Simulation summary

Measurements on Rh (Fm-3m) find a volume of 13.75 Å³/atom (diffraction). When tetragonal Rh in I4/mmm, no. 139 is calculated with MS-B86bl, the volume is 14.0 Å^3/atom.

When tetragonal Ti2Ru3PtAl2 in I-4m2, no. 119 is calculated with HSE06, the volume is 13.8 Å^3/atom.

When trigonal InAl2N3 in P3m1, no. 156 (+3% uniaxial strain along [0001]) is calculated with PBEsol+D3(BJ), the volume is 12.2 Å^3/atom.

When monoclinic MgIn2Cl4 in C2/m, no. 12 is calculated with rVV10, the volume is 26.4 Å^3/atom.

When HfTiMnPt in P4mm is calculated with HSE03, the volume is 15.6 Å^3/atom.

When AgAlSnSe4 in I-4 is calculated with PBEsol+D3(BJ), the volume is 24.8 Å^3/atom.

When orthorhombic MgCd2Se2Te in Imm2, no. 44 is calculated with r2SCAN, the volume is 30.1 Å^3/atom.

We ran HISS on rhombohedral Mg2Pb3S3Se2 in R-3m, no. 166 and found that its volume is 23.9 Å^3/atom.

We ran SevenNet-l3i5 (machine-learned potential) on monoclinic ordered Fe5Si0.5Ge0.5 in C2/m, no. 12 and found that its volume is 11.4 Å^3/atom.

When tetragonal ordered Sn0.125Ge0.875 in P-4m2, no. 115 is calculated with PBEsol, the volume is 24.3 Å^3/atom.

When barium monoferrite (BaFe2S4) is calculated with HSE03, the volume is 24.2 Å^3/atom.

We ran HSE06 on Hg2InAlI4 in P1 (+0.75% biaxial strain in the (001) plane) and found that its volume is 44.6 Å^3/atom.

As measured, NbCoSn (F-43m) has a volume of 17.53 Å³/atom (diffraction). We ran LDA on cubic NbCoSn in F-43m, no. 216 and found that its volume is 16.6 Å^3/atom.

We ran LDA on CaPt2GaGe in I4mm and found that its volume is 17.7 Å^3/atom.

We ran r2SCAN on MgAc2O4 in I4/mmm and found that its volume is 14.7 Å^3/atom.

We ran vdW-DF-cx on Ti2Pt2PbSi in R3m and found that its volume is 18.8 Å^3/atom.

When orthorhombic CCl2F2 in Fdd2, no. 43 (at 3 GPa) is calculated with r²SCAN+D3(BJ), the volume is 16.2 Å^3/atom.

When Cd3HgF8 in Pm is calculated with PBEsol+D3(BJ), the volume is 12.1 Å^3/atom.

We ran r2SCAN on Cs2CdS2 in Ibam (+0.8% biaxial strain in the (010) plane) and found that its volume is 35.6 Å^3/atom.

We ran PBEsol on orthorhombic ordered In0.5Al0.5BP2 in Pmm2, no. 25 (at 7.5 GPa) and found that its volume is 15.6 Å^3/atom.

We ran PET-OMat-S (machine-learned potential) on orthorhombic TiNb2Al9 in Fmmm, no. 69 (at 2.5 GPa) and found that its volume is 15.6 Å^3/atom.

When monoclinic InPt2Si2 in C2/m, no. 12 is calculated with rev-vdW-DF2, the volume is 17.5 Å^3/atom.

We ran AM05 on LaYMo2N6 in Pm and found that its volume is 15.8 Å^3/atom.

When trigonal Si3C in P3m1, no. 156 is calculated with GFN1-xTB (tight binding), the volume is 16.3 Å^3/atom.

We ran r²SCAN+D3(BJ)+SOC on monoclinic AuAg2 in C2/m, no. 12 and found that its volume is 16.9 Å^3/atom.

We ran BEEF-vdW on monoclinic NiGa2S4 in C2/m, no. 12 and found that its volume is 20.7 Å^3/atom.

As measured, V3Pd (Pm-3n) has a volume of 14.07 Å³/atom (diffraction). When orthorhombic V3Pd in Cmmm, no. 65 is calculated with r2SCAN, the volume is 13.6 Å^3/atom.

Experimentally, KTaO3 (Pm-3m) has a volume of 12.69 Å³/atom (298 K, diffraction). We ran PET-OMat-S (machine-learned potential) on KTaO3 in Pm-3m (started as Pm-3m) and found that its volume is 13.1 Å^3/atom.

When In4Co4BiSb3 in P-43m (+1% uniaxial strain along [110]) is calculated with PET-OMat-S (machine-learned potential), the volume is 20.4 Å^3/atom.

We ran MACE-MPA-0 (machine-learned potential) on monoclinic AuGe2 in C2/c, no. 15 and found that its volume is 19.3 Å^3/atom.

We ran HSE03 on monoclinic Nb5Mo3C4 in Cm, no. 8 and found that its volume is 13.3 Å^3/atom.

We ran AM05 on tetragonal Zn5GaSn in P4/mmm, no. 123 and found that its volume is 17.5 Å^3/atom.